Computed values

formula; symmetry; system; theory; remark; result; experiment
BaCu2P2; P4/nmm; neutral interstitial H atom (H_i), 30-atom supercell; optPBE-vdW; -; DOS within ~0.4 eV of EF 0.316 states/eV per atom; -
Hf4C2AsSe; P-6m2; -; DFT-PBEsol; without LO-TO splitting; highest optical phonon frequency at Γ 575 1/cm; -
CsRbSr2Cl6; Cmmm; -; DFT-r2SCAN; doubtful; hole conductivity effective mass (directional harmonic mean) 1.667 m₀; -
HfNb2CN2; I4mm; F substituting for C, 1 in 5; r2SCAN+SOC; doubtful: it includes the strain energy of another functional's geometry; ΔE_sub -1.26 eV; -
B20 MnSi; -; -; DFT-PBEsol; -; average volume per atom 11.2 A^3/atom; volume = 11.84 Å³/atom (diffraction)
YPt2Cu2; I4/mmm; neutral Pt-site vacancy (V_Pt), 25-atom supercell; DFT-r2SCAN; -; DOS within ~0.4 eV of EF 0.321 states/eV per atom; -
Mg3HgSe3Te; Pm; -; SCAN+rVV10; -; average volume per atom 28.0 A^3/atom; -
Ba3Ga5; P63/mmc; neutral Ga-site vacancy (V_Ga) (4-fold site), 32-atom supercell, Ga-rich conditions; DFT-r2SCAN; -; formation energy E_f 1.61 eV; -
BaZrO3; I4/mcm; Na substituting for Zr, 1 in 8; DFT-r2SCAN; -; "net spin magnetic moment per cell 2.979 Bohr magnetons; maximum site-projected spin moment 0.388 Bohr magnetons"; -
rock-salt TiC; Fm-3m; Ge on the Ti site (Ge_Ti), 1 in every 16 substituted; r2SCAN-L; -; ΔE_sub 6.14 eV; -
BeAl2SiN4; I-42m; Hg substituting for Al, 1 in 16; DFT-r2SCAN; -; "net spin magnetic moment per cell 1 Bohr magnetons; maximum site-projected spin moment 0.127 Bohr magnetons"; -
LaAlGe; -; thin film exposing the (110) face, thickness ~8 Å, In replacing the outermost Al atoms; DFT-PBEsol; -; "mean distance to the closest neighbouring atom 2.700 Å; thickness between the outermost atoms 6.334 Å; minimum distance d_min from a substitution site to any atom in the rest of the slab 2.681 Å"; -
Hf3Se2; I4/mmm; 2D sheet, number of layers: 3; HSE03; -; DOS within ~0.2 eV of EF 0.260 states/eV per atom; -
Ba3SiO; Imma; P substituting for O, 1 in 6; DFT-HSE06; -; "calculated largest eigenvalue gap in the neighborhood of the Fermi level 0.586 eV; calculated electronic gap between occupied and empty levels 0.000 eV"; undoped Ba3SiO (orthorhombic inverse perovskite, Pnma): band gap = 0.62 eV (ceramic, 300 K, diffuse reflectance)
WMn2Si; P4/mmm; Al substituting for Si, 1 in 8; DFT-PBEsol; doubtful; "net spin magnetic moment per cell 0.417 Bohr magnetons; maximum site-projected spin moment 0.027 Bohr magnetons"; -
Ag8Al3; C2/m; -; HSE03; -; DOS within ~0.4 eV of EF 0.237 states/eV per atom; -